DFT results

At the DFT-PBEsol level, trigonal GeSi2 (P-3m1) (-2.4% biaxial strain in the (0001) plane) (remark: doubtful: the gap is so narrow that the bands may be crossed or inverted) shows a calculated band gap of 0.03 eV.
At the WC level, cubic CuIn (Pm-3m) (on the lattice of AgIn) shows a calculated band gap of 0.00 eV.
According to DFT-PBEsol, monoclinic GeMgO2 (P21/m) (on the lattice of SnMgO2) has a calculated band gap of 1.81 eV.
According to HSE06@PBE, tetragonal ordered Mg0.25Zn0.75O (I-42m) (-1.5% biaxial strain in the (100) plane) has a calculated band gap of 2.99 eV. Experiment gives Mg0.25Zn0.75O (alloy, wurtzite, P63mc) a band gap of 3.8 eV (film, 300 K, optical absorption).
According to MS2, trigonal Hg3S2Se (P-3m1) (on the lattice of Pb3S2Se) has a calculated band gap of 0.00 eV.
According to hybrid DFT (HSE06), trigonal GeIn6N8Zn (P3m1) (+1.12% shear strain between [1-100] and [0001]) has a calculated band gap of 0.58 eV.
At the HSE06@PBE level, monoclinic ordered Sn0.75Ge0.25O (Cm) (+2% uniaxial strain along [001]) shows a calculated band gap of 1.03 eV.
According to rev-vdW-DF2, monoclinic Re2SnTe8W (Pm) (at 4 GPa) has a calculated band gap of 0.00 eV.